Calculated properties

Crystal & Space group & System & Method & Calculated smallest direct gap [eV] & expt. \\
\hline
AlAsIn$_{2}$P$_{2}$ & P3m1 & -1.5% biaxial strain parallel to (0001) & PW91 & 0.832 & - \\
GeSi3O8 & C2/m & +0.75% biaxial strain in the (010) plane & DFT-HSE06 & 5.494 & - \\
CsKO & F-43m & +0.8% biaxial strain in the (111) plane & PBE0 & 4.521 & - \\
GeN$_{2}$Zn & R$\bar{3}$m & +1.5% biaxial strain in (10$\bar{1}$0), no Poisson relaxation & DFT-PBEsol & 0.869 & unstrained GeN2Zn (Pna21): band gap 3.2 eV \\
mercury zinc sulfide HgZnS$_{2}$ & P3m1 & +0.5% biaxial strain parallel to (10$\bar{1}$0) & HSE06@PBE & 1.410 & - \\
Cu8O2SeS & F-43m & -2% biaxial strain in the (001) plane & rev-vdW-DF2 & 0.978 & - \\
indium aluminum phosphide InAlP$_{2}$ & P$\bar{4}$m2 & +2% biaxial strain in (001), no Poisson relaxation & DFT-PBEsol & 1.288 & Al0.5In0.5P (alloy, F-43m): smallest direct gap 2.69 eV (film, 5 K) \\
aluminum indium phosphide Al$_{3}$InP$_{4}$ & P$\bar{4}$3m & +1% biaxial strain parallel to (001) & B3LYP & 3.033 & - \\
wurtzite AlN & P6$_{3}$mc & +1% biaxial strain parallel to (0001) & GW (G0W0@LDA) & 5.684 & unstrained AlN (wurtzite, P63mc): band gap 6.2 eV (298 K) \\
AsBrMg$_{2}$ & R3m & at 8 GPa & GW (G0W0@PBEsol) & 1.043 & - \\
hexagonal GaN & - & at 8 GPa & GLLB-SC & 3.590 & GaN (P63mc) at ambient pressure: band gap 3.3 eV (0 K, direct) \\
scandium tantalum oxide ScTaO$_{4}$ & Pc & +2% biaxial strain in (010), no Poisson relaxation & DFT-PBE & 3.202 & - \\
trigonal Se & P3$_{2}$21 & - & PBE+D3(BJ) & 0.505 & smallest direct gap 1.95 eV (at an unstated temperature) \\
F$_{4}$K$_{2}$OTe & Cmcm & at 4.5 GPa & DFT-PBEsol & 4.614 & - \\
TiO2-II & Pbcn & - & DFT-HSE06 & 4.325 & TiO2 (anatase, I41/amd): smallest direct gap 3.98 eV (experiment quoted from earlier work) \\
Ge$_{3}$N$_{8}$PbSi$_{2}$ & Pm & uniaxial strain ε = -3.6% along [010] & PW91 & 1.104 & - \\
scandium indium aluminum nitride ScInAl$_{2}$N$_{4}$ & P3m1 & - & DFT-HSE06 & 2.707 & - \\
SiSn & C2/m & - & HSE06@PBE & 0.871 & - \\
Li$_{2}$O$_{3}$Te & C2/c & -3.6% biaxial strain parallel to (001) & HSE06@PBE & 4.624 & - \\
bismuth tantalum bromide BiTaBr$_{8}$ & P2/m & - & HSE06@PBE & 1.524 & - \\
cadmium mercury sulfide CdHg$_{2}$S$_{3}$ & C2 & - & PBE0@PBE & 2.803 & - \\
tetragonal O$_{2}$Zr & - & - & HSE06@PBE & 6.205 & O2Zr (tetragonal, P42/nmc): smallest direct gap 5.87 eV (film, nanostructure, 5 nm layers in Al2O3 nanolaminate, Al2O3 absorption subtracted, optical transmission and reflection) \\
AlB$_{2}$N$_{3}$ & Cm & +2.4% biaxial strain parallel to (001) & GW (G0W0@PBE) & 4.611 & - \\
lithium tantalum niobium oxide Li$_{2}$TaNbO$_{6}$ & R3 & uniaxial strain ε = -0.8% along [11$\bar{2}$0] & HSE06@PBE & 5.489 & - \\
matlockite (PbFCl) & P4/nmm & - & HSE06@PBE & 4.491 & band gap 5.2 eV (single crystal, reflection spectroscopy) \\
As$_{5}$Ga$_{5}$InSb & P3m1 & fixed InGa$_{5}$P$_{5}$Sb cell & DFT-HSE06 & 0.834 & - \\
In3AlN4 & Pm & +1.5% biaxial strain in the (001) plane & HSE06@PBE & 1.289 & - \\
rutile O$_{2}$Sn & - & +1.5% biaxial strain parallel to (110) & GW (G0W0@PBE) & 2.114 & unstrained O2Sn (P42/mnm): band gap 3.6 eV (bulk) \\
scandium copper gallium oxide ScCu$_{2}$GaO$_{4}$ & P$\bar{3}$m1 & fixed ScCu$_{2}$InO$_{4}$ cell & DFT-r2SCAN & 1.339 & - \\
antiperovskite ClLi$_{3}$O & - & +2.25% biaxial strain in (111), no Poisson relaxation & GW (G0W0@PBE) & 7.091 & - \\
Al$_{2}$AsB$_{2}$N$_{3}$ & P$\bar{6}$m2 & - & HSE06@PBE & 0.933 & - \\
Au$_{8}$O$_{3}$S & P$\bar{4}$2m & +1.6% biaxial strain parallel to (001) & HSE06@PBE & 1.495 & - \\